Simulation summary

trigonal CV2 (#164), -1% biaxial strain in the (11-20) plane | hybrid DFT (HSE06) | volume 10.4 Å^3/atom; vs measured: unstrained CV2 (Pbcn): volume = 10.99 Å³/atom (diffraction)
monoclinic ordered CdSn0.5Ge0.5P2 (#5) | SG4 | volume 23.5 Å^3/atom
Nb11W (Immm) | PET-MAD-S 1.6 (machine-learned potential) | volume 18.0 Å^3/atom
orthorhombic TaNb2MoS8 (#25), +1% uniaxial strain along [100] | rev-vdW-DF2 | volume 19.1 Å^3/atom
tetragonal WCr2PtN (#123) | DFT-PBEsol | volume 11.9 Å^3/atom
rhombohedral Ga2B2N3P (#160) | DFT (r2SCAN) | volume 10.2 Å^3/atom
tetragonal MoNi4Cu (#97) | DFT (r2SCAN) | volume 12.4 Å^3/atom
C2N2 (Pbca), at 0.5 GPa | HSE06+D3 | volume 16.4 Å^3/atom
tetragonal Y2ZrO2 (#139) | DFT (LDA) | volume 20.4 Å^3/atom
hexagonal VGe2 (#180) | SCAN | volume 14.3 Å^3/atom
MnFeCo4Ga2 (R-3m), R-3m order with 100% unlike pairs | DFT (r2SCAN) | volume 11.4 Å^3/atom
tetragonal Sn2Cd3SeTe4 (#107) | SevenNet-0 (machine-learned potential) | volume 29.5 Å^3/atom
rhombohedral PdPt2Sb2 (#166), -1% uniaxial strain along [11-20] | SG4 | volume 19.4 Å^3/atom
rhombohedral Ga7N3As4 (#160), at 4 GPa | DFT-PBEsol | volume 16.8 Å^3/atom
2H-BaNiO3 (P63/mmc) | DFT (r2SCAN) | volume 13.2 Å^3/atom; vs measured: volume = 13.20 Å³/atom (diffraction)
rhombohedral PtIn2GeO6 (#146), +1.2% uniaxial strain along [0001] | vdW-DF2 | volume 13.9 Å^3/atom
LaCuO3 (Pm-3m) | WC | volume 11.3 Å^3/atom; vs measured: LaCuO3 (P4/mmm): volume = 11.59 Å³/atom (diffraction)
C4H5BrN2O (P-1) | r2SCAN+D3(BJ) | volume 10.9 Å^3/atom; vs measured: volume = 11.53 Å³/atom (293 K, diffraction)
trigonal Sc6C (#162) | DFT (r2SCAN) | volume 22.4 Å^3/atom
tetragonal Ta2VO6 (#136), +1% biaxial strain in the (001) plane | MACE-MPA-0 (machine-learned potential) (remark: not the ground state) | volume 12.2 Å^3/atom; vs measured: unstrained Ta2VO6 (P42/mnm): volume = 11.05 Å³/atom (diffraction)
cubic Ti6ZnGa (#200), +4.5% biaxial strain in the (001) plane | DFT (r2SCAN) | volume 17.1 Å^3/atom
monoclinic Cs2BaCd2Se4 (#12) | SevenNet-0 (machine-learned potential) | volume 37.0 Å^3/atom
rock-salt SnSe (Fm-3m) | DFT-PBEsol | volume 26.3 Å^3/atom; vs measured: volume = 27.27 Å³/atom (diffraction)
rhombohedral Ba2Ir3Pt (#166) | DFT-PBEsol | volume 20.0 Å^3/atom